We ran r2SCAN meta-GGA on NbMoGa in I4mm and found that its volume is 16.2 Å³ per atom. When La5O10Te2Cl3 in C2/m, monoclinic is calculated with r2SCAN meta-GGA, the volume is 19.2 Å³ per atom. We ran r2SCAN meta-GGA on ordered IrGa0.75Al0.25 in P4/mmm, tetragonal and found that its volume is 13.7 Å³ per atom. When Rh4NbTi5 in P4/mmm, tetragonal is calculated with r2SCAN meta-GGA, the volume is 15.2 Å³ per atom. We ran r2SCAN meta-GGA on Ta3YC4 in Cmmm, orthorhombic and found that its volume is 12.0 Å³ per atom. When C18H28Br2 in P-1 is calculated with r²SCAN+rVV10, the volume is 8.7 Å³ per atom. As measured, it has a volume of 9.23 Å³/atom (173 K, diffraction). When PuAcLi2F8 in I-4, tetragonal is calculated with r²SCAN+U, the volume is 14.0 Å³ per atom. When LaNi2GaSi in P4/nmm is calculated with r2SCAN meta-GGA, the volume is 16.7 Å³ per atom. When Zn3Ru4 in I4/mmm, tetragonal is calculated with r2SCAN meta-GGA, the volume is 13.6 Å³ per atom. We ran r2SCAN meta-GGA on Rh4MgSe8 in F-43m, cubic and found that its volume is 22.2 Å³ per atom. When Zn3CrZr4 in P4/mmm, tetragonal is calculated with r2SCAN meta-GGA, the volume is 18.3 Å³ per atom. When Ru2CaGe2 in Fddd, orthorhombic is calculated with r2SCAN meta-GGA, the volume is 19.5 Å³ per atom.